First-principles data

optB86b-vdW gives Li4O3H2 (I4/mmm) a V/N of 8 Å^3/atom.
r2SCAN meta-GGA gives NiCoFe2P8 (P1) a V/N of 13 Å^3/atom.
When CuAlO2 (R-3m) is measured, the volume is 10.04 Å³/atom (diffraction). HSEsol predicts that delafossite CuAlO2 (R-3m) has a V/N of 10 Å^3/atom.
r2SCAN meta-GGA gives Ti3O2N2 (Cmmm) a V/N of 10 Å^3/atom.
r2SCAN+U gives MnMg30CuO32 (P4/mmm) a V/N of 9 Å^3/atom.
r2SCAN+rVV10 predicts that Bi7Y8Te9 (P-4m2) has a V/N of 29 Å^3/atom.
r2SCAN+rVV10 gives BeHfTe (Cmcm) a V/N of 20 Å^3/atom.
r2SCAN meta-GGA gives Nb2Ta2C3Sb2 (P-3m1) a V/N of 16 Å^3/atom.
HSEsol predicts that Hf2Al2Y2LuLiO12 (I-42d) has a V/N of 12 Å^3/atom.
r2SCAN meta-GGA predicts that La2TeO6 (P212121) has a V/N of 15 Å^3/atom.
r2SCAN meta-GGA gives Ti8NiO18 (C2/m) a V/N of 11 Å^3/atom.
r2SCAN meta-GGA gives HgRuNdSi (P4/nmm) a V/N of 22 Å^3/atom.
r2SCAN meta-GGA gives Co15Fe8Ti8 (F-43m) a V/N of 13 Å^3/atom.
r2SCAN meta-GGA gives Pd4Hf3As4 (Pm) a V/N of 18 Å^3/atom.
r2SCAN meta-GGA predicts that PdBaS2 (Cmcm) has a V/N of 26 Å^3/atom.
r2SCAN+rVV10 gives CdGe3Se4 (R-3m) a V/N of 25 Å^3/atom.